Q: What does GLLB-SC give for monoclinic aluminium oxide (Al2O3) in C2/m, #12 (at 7.5 GPa)?
A: The theoretical lowest direct bandgap is 8.637 eV.
In the lab, Al2O3 (α, R-3c) at ambient pressure shows a band gap of 8.7 eV (single crystal).

Task: estimate the DFT-PBEsol result for trigonal SnZn3O4 in P3m1, #156.
Answer: crystal density 5.952 g/cm3, average nearest-neighbor distance 2.007 angstrom, a-axis lattice constant 3.275 angstrom, unit-cell edge length c 11.38 angstrom and average nearest-neighbor distance at the 4-coordinate Sn site 2.314 angstrom

Q: What does MACE-MPA-0 (machine-learned potential) give for trigonal InBSb2 in P3m1, #156?
A: The atomic volume is 25.2 Å³ per atom.

Task: estimate the r²SCAN+rVV10 result for hexagonal TaWTe4 in P-6m2, #187 (+2.25% shear strain between [1-100] and [0001]).
Answer: N(E) within ~0.2 eV of EF 0.480 states/eV per atom

Task: estimate the DFT-PBEsol result for cubic V6GeGa in Pm-3, #200.
Answer: enthalpy of formation -0.29 eV/atom

Q: What does revPBE+D3(BJ) give for rhombohedral Al2AsSb in R3m, #160?
A: The harmonic average of the effective mass of holes over crystal directions is 0.218 m_0, the Hill shear modulus is 36.18 GPa, the modulus of elasticity (Hill average) is 91.58 GPa, the C11 is 119.8 GPa and the C12 is 40.12 GPa.

Task: estimate the PET-OMat-S (machine-learned potential) result for Ca4GeN4 in P21/c (+3% biaxial strain in the (010) plane, other dimensions held).
Answer: strain energy 16.27 meV/atom and average of the two in-plane principal stresses (tension taken as positive) 5.101 GPa

Q: What does DFT-PBEsol give for tungsten (W)?
A: The N(E) within ~0.2 eV of EF is 0.450 states/eV per atom, the mean Fermi velocity ⟨vF⟩ is 8.213 10⁵ m/s, the Hill shear modulus is 157.8 GPa, the modulus of elasticity (Hill average) is 407.6 GPa, the C11 is 548.6 GPa and the C12 is 215.8 GPa.
Measurements on it find a shear modulus of 161 GPa (polycrystal, 293 K), a Young's modulus of 405 GPa (293 K), a C11 of 501 GPa (cubic, single crystal, 293 K) and a C12 of 204.4 GPa (single crystal, 300 K).

Q: What does MACE-MPA-0 (machine-learned potential) give for monoclinic GeSb2S2Te2 in Cm, #8?
A: The atomic volume is 31.1 Å³ per atom.

Task: estimate the DFT-PBE result for trigonal zinc silicon nitride (ZnSiN2) in P3m1, #156.
Answer: atomic volume 10.8 Å³ per atom

Task: estimate the DFT-PBEsol result for tetragonal Mn3Fe3Ni4 in P4/mmm, #123 (+3.6% uniaxial strain along [110], other dimensions held) (remark: doubtful).
Answer: magnetic moment per atom 1.01 Bohr magnetons per atom

Task: estimate the DFT-PBE result for orthorhombic ZrTi2N3 in Cmcm, #63 (remark: doubtful: it includes the strain energy of another functional's geometry).
Answer: relative energy E_rel (reference: I4/mmm ordering) 3.617 meV/atom

Task: estimate the r²SCAN+D3(BJ) result for BaSnO2Se in P4/mmm (on the lattice of BaSnO2S).
Answer: DOS(EF) 0.056 states/eV per atom

Q: What does DFT-PBEsol give for trigonal Ru3Co6Cu5 in P3m1, #156?
A: The a-axis lattice constant is 2.555 angstrom, the unit-cell edge length c is 28.48 angstrom, the crystal density is 10.05 g/cm3, the average nearest-neighbor distance is 2.478 angstrom, the minimum distance from Co to its nearest neighbors is 2.404 angstrom and the maximum first-shell bond length around cobalt is 2.555 angstrom.

Task: estimate the DFT (LDA) result for hexagonal TaSTe in P-6m2, #187.
Answer: N(E) within ~0.2 eV of EF 1.109 states/eV per atom

Q: What does GFN1-xTB (tight binding) give for tetragonal GeSi5N8 in I-4, #82 (-2% biaxial strain in the (110) plane)?
A: The atomic volume is 10.4 Å³ per atom.